formula, space group, system, method, remark, calculated band gap [eV], experiment
Al3GaAs4, P3m1, -, DFT-PBEsol, -, 1.06, "Ga0.25Al0.75As (alloy, F-43m): band gap = 2.0 eV (300 K, indirect, Schottky barrier photoresponse)"
Pt3Au2Cu, -, "thin (100)-oriented layer, around 9 Å in thickness, indices relative to the ordered structure's axes, outermost Au exchanged for In", revPBE, -, 0.00, -
AsSbSe2Te, R3m, "sheet, 1 layer", r²SCAN+D3(BJ), -, 0.92, -
2H-GaS, -, "two-dimensional crystal, 4-layer-thick film", rev-vdW-DF2, -, 1.70, "GaS (2H hexagonal, P63/mmc): band gap = 2.7 eV (few layers, 5 layers, spectroscopic imaging ellipsometry)"
Ge2SbGaSe5, No. 156, -, HSEsol, -, 0.48, -
(10-10)-oriented wurtzite MgO surface, No. 186, film thickness 14.3 Å, DFT (LDA), -, 2.91, "bulk MgO (phase not stated): band gap = 7.8 eV (bulk value, approximate)"
MgPb4SnS6, P2/m, "(110) surface, 7.2 Å film", DFT-HSE06, -, 2.01, -
cubic diamond (C), -, -, GW (G0W0@PBE), -, 5.53, "band gap = 5.47 eV (diamond, 300 K)"
SrCd2Sb2, No. 164, -, MS2, -, 0.15, -
Na3ScCl6, P21/c, -, RPBE, -, 4.01, -
Mg3ZnSi4N8, No. 1, -, DFT-HSE06, -, 5.01, -
wurtzite CdS, No. 186, -, vdW-DF2, -, 1.15, band gap = 2.58 eV (at 1.3 K)
wurtzite CdTe, P63mc, "(10-10) surface, 8.1 Å film", HSE06@PBE, -, 2.01, "CdTe (P63mc): band gap = 1.47 eV (film, UV-Vis absorption)"
InScO3, No. 12, -, DFT-PBE, -, 2.99, -
(11-20)-oriented TiTaRu4Al2 surface, No. 166, film thickness 6.4 Å, DFT-r2SCAN, -, 0.00, -
In2SeS, No. 164, "two-dimensional crystal, 2-layer-thick film", HSE06@PBE, -, 1.84, -
(001)-oriented PdF2 surface, No. 205, film thickness 5.3 Å, DFT-PBEsol, "doubtful: the cells may differ in a second way, such as a distortion that only some of them made, so their differences needn't come from the stated change", 0.48, -
AuTlSe2, No. 119, -, r²SCAN+rVV10, -, 0.00, -
β-Ga2O3, C2/m, "(100) surface, 6.0 Å film", HSE06@PBE, -, 3.95, "bulk Ga2O3 (β, C2/m): optical gap = 4.7 eV (single crystal, (100) face, UV transmission)"
layered hexagonal AlN, No. 194, -, HSE06@PBE, -, 4.47, "AlN (phase not stated): band gap = 6.2 eV (298 K, second group's measurement, ±0.1 eV, optical absorption)"
rock-salt SrSe, Fm-3m, -, WC, -, 2.05, "band gap = 3.81 eV (NaCl type, single crystal, 2 K, indirect, X conduction band to Γ valence band)"
NbCl4, C2/m, -, DFT-HSE06, -, 2.04, -
(11-20)-oriented In2NAs surface, No. 160, film thickness 3.9 Å, DFT-PBEsol, -, 1.33, -
InBi, -, "(100) film, about 10 Å thick", DFT (LDA), -, 0.00, -